Simulation summary

potassium ruthenium tin oxide KRuSn₂O₆ in P4/mmm
functional: DFT (PBEsol)
largest single-site spin moment (m_max): 3.632 μ_B

HfWTi2O8 in Pmmm
functional: DFT (PBE)
largest single-site spin moment (m_max): 0.490 μ_B

rubidium mercury chromium germanide Rb₃HgCr₂Ge₂ in Pmmn
functional: DFT (PBE)
largest single-site spin moment (m_max): 3.760 μ_B

chromic sulfide (Cr₂S₃) in R3̄, +1.6% uniaxial strain along [0001]
functional: DFT-LDA
largest single-site spin moment (m_max): 2.042 μ_B
energy relative to the unstrained structure: 1.098 meV per atom
stress along the uniaxial loading direction (positive for tension): 1.498 GPa
measured: unstrained Cr2S3 (β, R-3): ordered moment 1.36 μB (for Cr, 4.2 K, Cr II site)

Ge3NiP3 in P21
functional: DFT (PBE)
largest single-site spin moment (m_max): 0.000 μ_B

titanium vanadium platinum boride Ti₂V₂Pt₄B₇ in I4/mmm
functional: DFT (PBE)
largest single-site spin moment (m_max): 0.000 μ_B

LiFeSiO₄ in Pnma
functional: DFT (r2SCAN)
largest single-site spin moment (m_max): 4.150 μ_B

Sr6MnNb2O12 in C2/m
functional: DFT (r2SCAN)
largest single-site spin moment (m_max): 4.440 μ_B

MoSn3S8 in R-3m
functional: hybrid DFT (HSE06)
remark: doubtful: a missing or small moment may come from starting with too little spin, or none
largest single-site spin moment (m_max): 0.022 μ_B

magnesium manganese telluride Mg₃MnTe₄ in P4̄m2, +2.25% biaxial strain in the (001) plane
functional: DFT (PBE)
largest single-site spin moment (m_max): 4.185 μ_B
energy relative to the unstrained structure: 3.528 meV per atom
half-trace of the in-plane stress tensor (compression negative): 0.744 GPa

barium manganese antimonide BaMnSb₂ in I4/mmm, +3% biaxial strain in the (001) plane
functional: DFT (PBEsol)
largest single-site spin moment (m_max): 3.681 μ_B
energy relative to the unstrained structure: 12.33 meV per atom
half-trace of the in-plane stress tensor (compression negative): 2.229 GPa
measured: BaMnSb2 (I4/mmm): ordered moment 3.95 μB (for Mn, at 4 K, by neutron diffraction, on a single crystal)

RbCoZrF7 in Cmcm
functional: PBE+U
largest single-site spin moment (m_max): 2.800 μ_B

zinc nickel cadmium fluoride ZnNiCd₂F₈ in Immm
functional: DFT (PBE)
largest single-site spin moment (m_max): 1.707 μ_B

Lu₁₂Cr₂Sn₃ intermetallic in I4/mmm
functional: DFT (PBE)
largest single-site spin moment (m_max): 0.000 μ_B

manganese zinc iron oxide MnZn₃Fe₈O₁₆ in P4̄m2
functional: DFT (r2SCAN)
largest single-site spin moment (m_max): 4.270 μ_B

strontium titanium ruthenium oxide Sr₂TiRuO₆ in P4/mmm, at 2 GPa
functional: hybrid DFT (HSE06)
remark: doubtful
largest single-site spin moment (m_max): 1.125 μ_B